Simulation summary

Q: What does PBEsol give for CsKCd2SPo2 [Cm] ((001)-plane biaxial strain: +2.4%) (remark: without LO-TO splitting)?
A: The top zone-centre optical mode is 300 cm^-1.

Q: What does HISS give for CoZn5 [R32]?
A: The N(E) within ~0.2 eV of E_F is 0.218 states/eV per atom.

Task: estimate the OFR2 result for infinite-layer BaCuO2.
Answer: volume per atom 14.8 Å³/atom

Q: What does r2SCAN give for ordered Sn0.5Ge0.5O2 [I-4m2] (remark: without LO-TO splitting)?
A: The top zone-centre optical mode is 818 cm^-1.

Task: estimate the HSE06 result for TiSiC2 [R3m] (at a pressure of 3 GPa).
Answer: theoretical VBM–CBM gap 2.09 eV

Task: estimate the r2SCAN result for CsMgBeCl5 [P1].
Answer: volume per atom 28.7 Å³/atom

Q: What does HISS give for FeGa [P6/mmm] (remark: doubtful)?
A: The C44 is 31.01 GPa, the Poisson's ratio (Voigt–Reuss–Hill average) is 0.240, the longitudinal sound velocity v_l (polycrystalline) is 5.127 km/s, the transverse sound velocity v_t of the polycrystalline aggregate is 2.997 km/s and the Debye temperature from elastic constants is 393.0 K.

Task: estimate the HSE06 result for Ti3RePt2 [P4/mmm].
Answer: theoretical VBM–CBM gap 0.00 eV

Task: estimate the r2SCAN result for ordered ZnS0.25Se0.25Te0.5 [Cm] (+1.5% axial strain in the [010] direction).
Answer: energy difference ΔE with respect to the unstrained lattice 1.279 meV per atom and uniaxial stress (+ tensile, − compressive) 1.091 GPa

Task: estimate the r2SCAN result for Ta2Nb2AsN3 [Pmm2] (remark: without LO-TO splitting).
Answer: top zone-centre optical mode 547 cm^-1

Task: estimate the HSE06 result for ordered Cd0.5Hg0.25Zn0.25Se0.75S0.25 [Pmm2] (+2.4% (001) biaxial strain, out-of-plane dimension fixed).
Answer: average distance from each atom to its closest neighbor 2.568 Å, minimum first-shell distance around Hg 2.684 Å and first-shell Hg bond distance (max.) 2.709 Å

Task: estimate the CAM-B3LYP result for RbIrS2 [R-3m].
Answer: theoretical smallest valence-to-conduction band gap at the same k-point 5.387 eV

Task: estimate the Stillinger-Weber (force field) result for ZnSe [P3m1].
Answer: volume per atom 22.8 Å³/atom
Experimentally, ZnSe (F-43m) has a volume of 22.76 Å³/atom (diffraction).

Task: estimate the HSE06 result for Ir7Rh [Fm-3m] (remark: doubtful: it includes the strain energy of another functional's geometry).
Answer: enthalpy of formation 0.01 eV per atom

Task: estimate the r2SCAN result for MgSc4Zr [P4/mmm].
Answer: unit-cell edge length a 3.243 Å, cell length c 13.74 Å, crystal density 3.395 g/cm^3, average distance from each atom to its closest neighbor 3.206 Å and Mg–neighbour distance averaged over the 12 closest atoms 3.220 Å

Q: What does HSE06 give for ScHfN [P-6m2]?
A: The volume per atom is 15.5 Å³/atom.

Q: What does PET-MAD-S 1.6 (machine-learned potential) give for RuPt2 [I4/mmm]?
A: The volume per atom is 14.6 Å³/atom.

Q: What does PET-OMAD-S (machine-learned potential) give for ordered AlP0.25As0.5Sb0.25 [R3m]?
A: The incompressibility is 65 GPa.

Task: estimate the r2SCAN+SOC result for In2ZrF6 [C2/m] (+1% axial strain in the [100] direction).
Answer: energy difference ΔE with respect to the unstrained lattice 0.222 meV per atom and uniaxial stress (+ tensile, − compressive) 0.376 GPa

Q: What does PBEsol give for Rb2SrMgSb2 [P-4m2]?
A: The modulus of rigidity (Hill average) is 10.38 GPa, the E_VRH is 26.50 GPa, the C11 is 37.35 GPa, the C12 is 11.04 GPa and the C13 is 12.40 GPa.

Task: estimate the DD-RSH-CAM result for Cd2Hg2ZnS5 [R3m] (+1.5% biaxial strain in the (0001) plane).
Answer: theoretical smallest valence-to-conduction band gap at the same k-point 1.436 eV

Q: What does HSE06 give for ordered Cd0.8Mg0.2S0.8Te0.2 [I-4m2]?
A: The theoretical VBM–CBM gap is 1.53 eV.

Task: estimate the HSE06 result for Cu2AuIn [P4/mmm].
Answer: volume per atom 15.7 Å³/atom

Task: estimate the PET-OMat-S (machine-learned potential) result for SnSi6C [Pm] (-2.25% biaxial strain in the (100) plane) (remark: without LO-TO splitting).
Answer: top zone-centre optical mode 729 cm^-1

Task: estimate the HSE06 result for Rb2ZrCl2I4 [C2/m].
Answer: theoretical smallest valence-to-conduction band gap at the same k-point 2.988 eV

Task: estimate the optB86b-vdW result for NiCu2Zn [P4/mmm].
Answer: theoretical VBM–CBM gap 0.00 eV

Q: What does r2SCAN give for Sc6CuAuIn4 [I4/mmm] ((001)-plane biaxial strain: -1.5%)?
A: The out-of-plane strain normal to (001) is 2.201 %.

Q: What does rVV10 give for NbS2F2 [P-1]?
A: The enthalpy of formation is -1.98 eV per atom.

Task: estimate the r2SCAN result for ordered W0.75Mo0.25Ta2 [Immm] (at a pressure of 16 GPa).
Answer: lowest Γ-point phonon frequency excluding acoustic modes (imaginary reported as negative) 111.4 cm^-1

Q: What does CHGNet 0.3.0+D3(BJ) (machine-learned potential) give for MoSSe [Cm] ((100)-plane biaxial strain: +1.5%)?
A: The energy difference ΔE with respect to the unstrained lattice is 6.203 meV per atom and the average in-plane stress (tensile positive) is 3.367 GPa.

Q: What does PBEsol+DMFT give for RuPt [Pmma]?
A: The largest long-lived d-shell local moment in the paramagnetic state is 0.298 μB, the maximum instantaneous local moment of a d shell is 1.631 μB and the quasiparticle mass enhancement is 1.212.

Q: What does r2SCAN give for Zr2Se [P63/mmc] ((11-20)-plane biaxial strain: +1.5%)?
A: The unit-cell edge length a is 3.538 Å, the cell length c is 12.52 Å, the crystal density is 6.489 g/cm^3, the average distance from each atom to its closest neighbor is 2.794 Å, the minimum first-shell distance around Zr is 2.794 Å and the first-shell Zr bond distance (max.) is 2.805 Å.